DFT results

## monoclinic Sn2Si5C in Cm, No. 8, (010)-oriented surface, t_film = 3.9 Å
DFT-LDA results
IP: 4.85 eV

## tetragonal Ir5InAl4 in P4/mmm, No. 123, Cd atom occupying an In lattice site, substitution level 1/4
r²SCAN results
ΔE_sub: 0.20 eV

## Ta2Se in P4/nmm, Ir substituting for Ta (13-fold site), 1 in 16
rVV10 results
density of states N(E) averaged over approximately EF ± 0.4 eV: 0.568 states/eV per atom

## hexagonal Ti4GaAlN2 in P-6m2, No. 187, neutral Ti monovacancy (site 1 of 2), 32-atom host supercell, chemical potentials taken from the elemental phases
r²SCAN results
energy of formation: 3.60 eV

## triclinic LiInI4O12 in P-1, No. 2, freestanding sheet, 1L
HSE06+D3 results
computed minimum direct band gap: 4.891 eV
experiment: bulk LiInI4O12 (P-1): band gap = 4.27 eV (optical diffuse reflectance)

## In2Ga3As2Sb3 in Imm2, (010) surface, 8.6 Å film
r²SCAN results
surface energy: 0.52 J/m2

## cubic ZrTaCo4 in F-43m, No. 216
BEEF-vdW results
spin polarisation near the Fermi level: -19.32 %
largest atomic spin magnetic moment: 0.486 μB

## monoclinic Pb7S3Se4 in C2/m, No. 12, Cl atom occupying a S lattice site (site 1 of 2), substitution level 1/9
HSE results
computed ε(lowest unoccupied) − ε(highest occupied): 0.000 eV

## trigonal NaLiSiH6 in P312, No. 149, neutral H monovacancy, 72-atom supercell
evGW@r²SCAN results
computed ε(lowest unoccupied) − ε(highest occupied): 2.741 eV

## tetragonal Y2Sc2CdIn11 in I4mm, No. 107, dopant pair: middle
GGA-PBEsol results
density of states N(E) averaged over approximately EF ± 0.4 eV: 0.420 states/eV per atom

## tetragonal MoCo8 in I4/mmm, No. 139, neutral N at an interstitial site, 27-atom supercell
r²SCAN results
largest atomic shift in the host crystal: 0.172 Å

## AgNiS2 in P63/mmc, (11-20) surface, 5.0 Å film
HSE results
density of states N(E) averaged over approximately EF ± 0.2 eV: 0.215 states/eV per atom